Computed values

1. RbNaMg2Bi2 in P4mm: WC (remark: doubtful: it includes the strain energy of another functional's geometry) E_f -0.5 eV atom⁻¹
2. Mn2P in I4/mcm: HSE06 computed band gap E_g 0.0 eV; vs experiment: Mn2P (P-62m): band gap 0 eV (a metal, no gap)
3. RbMgAgTe2 in I-4m2: PBEsol C33 35.39 GPa, C44 8.10 GPa, Voigt-Reuss-Hill Poisson ratio ν_VRH 0.296, longitudinal sound velocity v_l (polycrystalline) 2.718 km/s, polycrystalline transverse sound velocity 1.462 km/s, θ_D from the mean sound velocity 155.0 K
4. TaNbCSe2 in P3m1: r2SCAN+D3(BJ) computed band gap E_g 0.0 eV
5. Fe6AlGaSi4 in I4/mmm, +3% uniaxial strain along [001]: HSE06 volume per atom 11 Å^3/atom
6. VAu4 in C2/m: PBEsol+DMFT long-time d-shell moment in the paramagnet (maximum over sites) 2.621 μB, maximum equal-time d-shell moment 2.998 μB
7. Hf2AlN in Immm: SevenNet-l3i5 (machine-learned potential) bulk modulus B 123 GPa
8. Pb4Cd2Se5Te in P-3m1, -0.75% biaxial strain in the (0001) plane: PET-MAD-S 1.6 (machine-learned potential) lowest zone-center optical phonon frequency (negative if imaginary) 25.26 cm^-1
9. V5Pt in C2/m: r2SCAN volume per atom 13 Å^3/atom
10. TiSiC2 in P63mc, -3% biaxial strain in the (10-10) plane: DD-r2SCANH computed band gap E_g 1.5 eV
11. ZrSiO4 in I41/amd, (110) in-plane biaxial strain of +1.5%: rigid-ion Morse (force field) elastic strain energy 5.247 meV atom⁻¹, half-trace of the in-plane stress tensor (compression negative) 5.036 GPa
12. Si2N2O in Cmc21, (100) in-plane biaxial strain of -1.6%: r2SCAN maximum first-shell Si–neighbour separation r_max 1.720 angstrom, strain along the (100) plane normal 0.595 %
13. InZn2 in C2/m: PBEsol (remark: doubtful) average Fermi velocity 14.81 10⁵ m/s
14. B2PAs in P-4m2, under an applied pressure of 4 GPa: DD-RSH-CAM computed E_g (direct) 1.973 eV
15. Li4SrP2 in R-3m: LDA E_f -0.9 eV atom⁻¹
16. Li3Rh6SiGe2 in Immm: LDA DOS near E_F (about ±0.4 eV) 0.267 states/eV per atom
17. Ge3In2S6 in R3m, on the lattice of Ge3Bi2S6: HSE06 DOS near E_F (about ±0.4 eV) 0.139 states/eV per atom
18. BaSr4N2Te2 in C2/m: HSE06 E_f -1.1 eV atom⁻¹
19. LaYRu2Si2 in P4mm: r2SCAN DOS near E_F (about ±0.2 eV) 0.675 states/eV per atom, directionally averaged bare plasma frequency 2.772 eV, ab-plane unscreened plasma frequency 2.537 eV, c-axis Drude plasma frequency 3.190 eV, ρ × λ (directional average) 19.43 10⁻¹⁶ Ω m², in-plane ρ_0 × λ (⊥ c) 21.61 10⁻¹⁶ Ω m²
20. ordered Mg0.25Cd0.75O in Pmmm: r2SCAN volume per atom 12 Å^3/atom
21. SrTaN2 in R-3m, using the CaTaN2 cell parameters: r2SCAN in-plane ρ_0 × λ (⊥ c) 10.26 10⁻¹⁶ Ω m², c-axis resistivity–mean free path product 14.38 10⁻¹⁶ Ω m²
22. As2Se3 in P-3m1, under an applied pressure of 1 GPa: LDA+SOC computed band gap E_g 0.3 eV; vs experiment: As2Se3 (phase not stated) at ambient pressure: optical gap 1.78 eV (single crystal, 298 K, photon energy where absorption coefficient is 100 cm-1)
23. 4H hexagonal Ag, (0001) in-plane biaxial strain of +2%, no out-of-plane cell relaxation: PBEsol (remark: without LO-TO splitting) maximum zone-center phonon frequency (no LO-TO splitting) 167 cm^-1
24. HfSn3O8 in C2/m: HSE06 computed E_g (direct) 3.757 eV
25. ordered V3Mo1.5W0.5 in Amm2: PBEsol E_f -0.1 eV atom⁻¹
26. NaH3N3C3O3Cl in R3m, (0001) in-plane biaxial strain of -0.75%: PET-OMat-S (machine-learned potential) elastic strain energy 0.289 meV atom⁻¹, half-trace of the in-plane stress tensor (compression negative) -0.431 GPa
27. MnVCo6Ga4 in C2/m: PBEsol+DMFT long-time d-shell moment in the paramagnet (maximum over sites) 3.294 μB, maximum equal-time d-shell moment 3.501 μB
28. dehydroxylated pyrophyllite (Al2Si4O11) in P-1, (001) in-plane biaxial strain of +1.5%: r2SCAN+D3(BJ) elastic strain energy 5.510 meV atom⁻¹, half-trace of the in-plane stress tensor (compression negative) 4.750 GPa
29. Ga2AlBN4 in P-42m: PBEsol total (electronic + ionic) dielectric constant 10
30. Al2CO in I-42d: PBEsol (remark: without LO-TO splitting) maximum zone-center phonon frequency (no LO-TO splitting) 804 cm^-1
31. PbO in I4/m: r2SCAN+rVV10 computed E_g (direct) 1.870 eV; vs experiment: PbO (P4/nmm): smallest direct gap 2.84 eV (300 K, optical absorption)
32. AuPt2Zn in P4/mmm: PBEsol DOS near E_F (about ±0.2 eV) 0.744 states/eV per atom, average Fermi velocity 4.269 10⁵ m/s, G_VRH 60.87 GPa, Young's modulus E in the Hill approximation 166.8 GPa, C11 263.5 GPa, C12 191.5 GPa